Simulation summary

We ran PBE on FeCoNi2 (1 1 0) (Pmmm, No. 47) (6.0 Å film) and found that its density of states within about 0.2 eV of the Fermi energy is 0.947 states/eV per atom, its spin polarization ratio near the Fermi energy is -68.65 % and its largest local spin magnetic moment μ_spin is 2.792 μ_B.

We ran PBE on N substituting for O (4-fold site) in fergusonite YNbO4 (C2/c) (12.5% N) and found that its cell length a is 7.089 angstrom, its lattice parameter b is 11.13 angstrom, its c-axis lattice parameter is 5.074 angstrom, its average nearest-neighbor distance at the doped site is 1.979 angstrom and its per-atom volume change ΔV/V0 is 1.054 %.

We ran PBEsol on a neutral tin vacancy (V_Sn) (site 2 of 6) in ordered Sn0.6Ge0.4 (Cm, No. 8) (30-atom cell, Ge-rich) and found that its E_form is 1.07 eV.

In the lab, PdNiGe (P4/nmm) shows a = 3.595, c = 6.272 Å (PbFCl type, X-ray diffraction) and a density of 9.74 g/cm³ (PbFCl type, X-ray density, X-ray diffraction). We ran PBE on PdNiGe (P4/nmm, No. 129) and found that its cell length a is 3.637 angstrom, its c-axis lattice parameter is 6.297 angstrom, its mass per unit volume is 9.477 g/cm³, its average nearest-neighbor distance is 2.419 angstrom and its shortest interatomic distance is 2.386 angstrom.

When SnSSe (alloy, P-3m1) is measured, the band gap is 1.59 eV (nanostructure, diffuse reflectance). We ran GLLB-SC on a two-dimensional crystal of SnSSe (P3m1, No. 156) (1 layer) and found that its calculated bandgap energy is 1.75 eV.

We ran r2SCAN on a neutral Sb-on-Sn antisite in rock-salt SnSb (Fm-3m) (32-atom cell) and found that its average outward breathing displacement of the defect's nearest neighbours is 0.005 angstrom and its maximum host-atom displacement is 0.005 angstrom.

We ran PBEsol on ordered Cd0.8Zn0.2Te (Imm2, No. 44) and found that its reciprocal of the direction-averaged inverse hole effective mass is 0.136 m0.

When the (10-10) surface of hcp Hf (P63/mmc) (8.2 Å film) is calculated with PBE, the density of states within about 0.2 eV of the Fermi energy is 1.280 states/eV per atom.

We ran optB88-vdW on TiSnSe4 (Pmn2_1, No. 31) and found that its density of states within about 0.4 eV of the Fermi energy is 0.396 states/eV per atom.

We ran PBEsol on a fluorine-for-carbon substitution (F_C) in HfZr3CN3 (P3m1, No. 156) (1 in 4) and found that its density of states within about 0.4 eV of the Fermi energy is 0.265 states/eV per atom.

We ran PET-OMat-S (machine-learned potential) on Ru2RhCo2 (R3m) and found that its average volume per atom is 12.8 A^3/atom.

We ran PBEsol on a nickel-for-cobalt substitution (Ni_Co) in Co2Pd (Immm, No. 71) (10% Ni) and found that its cell length a is 2.598 angstrom, its lattice parameter b is 3.482 angstrom, its c-axis lattice parameter is 7.942 angstrom, its doped-site bond distance d_avg, averaged over the 12 nearest neighbours is 2.567 angstrom and its per-atom volume change ΔV/V0 is -0.038 %.

We ran PBEsol on fct iron platinum (1 1 0) (9.5 Å film) and found that its surface formation energy is 2.54 J/m2.

We ran r2SCAN on TiGeSi (Imm2, No. 44) and found that its cell length a is 3.026 angstrom, its lattice parameter b is 3.475 angstrom and its c-axis lattice parameter is 8.552 angstrom.

We ran PBE on a silver-for-palladium substitution (Ag_Pd) in PtPdSi (F-43m, No. 216) (1 in 8) (remark: doubtful) and found that its ΔE_sub is 1.51 eV.

We ran PBE on TiIrO4 (0 1 0) (Cmmm, No. 65) (6.5 Å film) and found that its average nearest-neighbor distance is 1.922 angstrom, its height difference between the highest and lowest nuclei in the film is 5.987 angstrom and its shortest interatomic distance is 1.819 angstrom.

We ran PBEsol on a silicon-for-carbon substitution (Si_C) in Sn5C3 (P-43m, No. 215) (8.33% Si) and found that its density of states within about 0.4 eV of the Fermi energy is 0.255 states/eV per atom.

We ran SevenNet-0 (machine-learned potential) on ordered Mo0.5W0.5O3 (P4mm, No. 99) and found that its average volume per atom is 14.5 A^3/atom.

When a two-dimensional crystal of ordered W0.5Mo0.5Te2 (Pm, No. 6) (1 layer) is calculated with PBE+D3(BJ), the cleavage energy Ecl is 0.57 J/m2.

When iron chromite (Fd-3m, No. 227) is calculated with r2SCAN, the largest local spin magnetic moment μ_spin is 3.568 μ_B.

We ran PBEsol on La4AgHgCu2Sb8 (I-42m, No. 121) and found that its E_mix (ref. La2AgCuSb4 and La2HgCuSb4, both P-4m2) is -12.22 meV atom⁻¹.

When Au4Ag (C2/m, No. 12) is calculated with PET-MAD-S 1.6 (machine-learned potential), the average volume per atom is 17.7 A^3/atom.

When In3Al2GaP3As3 (Cm, No. 8) is calculated with PET-OMAD-S (machine-learned potential), the average volume per atom is 24.1 A^3/atom.

We ran PBE on Sn substituting for Ga (site 2 of 2) in ScInGa2O6 (R3) (25% Sn) and found that its cell length a is 5.366 angstrom, its c-axis lattice parameter is 14.29 angstrom, its doped-site bond distance d_avg, averaged over the 6 nearest neighbours is 2.216 angstrom and its per-atom volume change ΔV/V0 is 4.675 %.

When F substituting for O (5-fold site) in BaTiO3 (P4mm) (under -2.4% of biaxial strain in the (001) plane, 1 in 18) is calculated with SevenNet-0 (machine-learned potential), the ΔE_sub is -0.38 eV.

When neutral interstitial boron (B_i) in iron mononitride (I-4m2, No. 119) (under +2.4% of biaxial strain in the (001) plane, 32-atom cell, Fe-rich) is calculated with PBEsol, the E_form is 0.11 eV.

We ran PBE on rock-salt hafnium nitride (0 0 1) (Fm-3m, No. 225) (9.0 Å film) and found that its density of states within about 0.2 eV of the Fermi energy is 0.440 states/eV per atom.

In the lab, Nb2O5 (C2/c) shows a volume of 11.91 Å³/atom (diffraction). We ran SevenNet-0+D3(BJ) (machine-learned potential) on niobium pentoxide (Pmmn, No. 59) and found that its average volume per atom is 14.5 A^3/atom.

We ran SevenNet-0+D3(BJ) (machine-learned potential) on P substituting for S (next to 1 Sn and 2 Zr) in ZrSnS4 (P2/m) (1 in 16) and found that its ΔE_sub is 1.65 eV.

When the (11-20) surface of HfZrCN (R3m) (4.9 Å film) is calculated with PBEsol, the work function Φ is 3.46 eV.

When an antimony-for-bismuth substitution (Sb_Bi) in Cu2Bi2Al2S3Cl8 (P6_3/m, No. 176) (1 in 4) is calculated with PET-OMat-S (machine-learned potential) (remark: doubtful: it includes the strain energy of another functional's geometry), the ΔE_sub is 0.38 eV.

We ran PBE+D3(BJ) on a neutral selenium vacancy (V_Se) (site 1 of 6) in ordered Hf0.25Zr0.75S0.5Se1.5 (Pm, No. 6) (24-atom cell) and found that its average outward breathing displacement of the defect's nearest neighbours is 0.046 angstrom and its maximum host-atom displacement is 0.095 angstrom.